We ran DFT-r2SCAN on KSn2Se2S2 in P1 and found that its computed band gap is 1.80 eV.
We ran DFT-HSE06 on Ir3CuZn4 (100) in I4/mmm (8.4 Å film) and found that its computed band gap is 0.00 eV.
When SrZnO2 (strontium zinc oxide) in Cmcm is calculated with DFT-r2SCAN, the computed band gap is 2.70 eV. Experimentally, SrZnO2 (Pnma) has a band gap of 3.95 eV (nanostructure, optical absorption edge).
We ran PBEsol+DMFT on the (110) surface of Hf2Nb2CN3 in P2/m (5.3 Å film) and found that its computed band gap is 0.00 eV.
We ran DFT-HSE06 on the (001) facet of CoPSe (cobalt phosphoselenide) in P2_13 (13.8 Å film) and found that its computed band gap is 1.16 eV.
When ZrMo2O8 (zirconium molybdate) in C2/m is calculated with evGW0@r2SCAN, the computed band gap is 4.89 eV.
When a sheet of AsP in C2/m (1 layer) is calculated with HSE06+D3(BJ), the computed band gap is 2.45 eV. Measurements on bulk AsP (alloy, Cmce) find a band gap of 0.23 eV (FTIR absorption).
When LaAlSiO5 in C2/c is calculated with RS-DDH, the computed band gap is 7.77 eV.
When Pt5Au4 (100) in I4/mmm (8.5 Å film) is calculated with r2SCAN+SOC, the computed band gap is 0.00 eV.
When Sc2HfPd3Ge3 (010) in Amm2 (5.8 Å film) is calculated with DFT-r2SCAN, the computed band gap is 0.00 eV.
We ran DFT-HSE06 on double perovskite Cs2AgAuCl6 in I4/mmm (remark: doubtful: two programs disagree under PBEsol) and found that its computed band gap is 1.81 eV.
When Au4ZnGe in Fddd is calculated with HSEsol, the computed band gap is 0.00 eV.
We ran DFT-PBEsol on a thin film exposing the (110) face of MgNbCo2 (about 11 Å thick, with Ag for the outermost Mg) and found that its computed band gap is 0.00 eV.
We ran v2-sregTM on MgScPd4Sn2 (11-20) in R-3m (11.4 Å film) and found that its computed band gap is 0.00 eV.
When MgTaVO6 in Cm is calculated with GW (G0W0@r2SCAN), the computed band gap is 4.37 eV.
We ran HSE03+SOC on ScTaCo2Bi2 (010) in Pmn2_1 (8.6 Å film) and found that its computed band gap is 0.37 eV.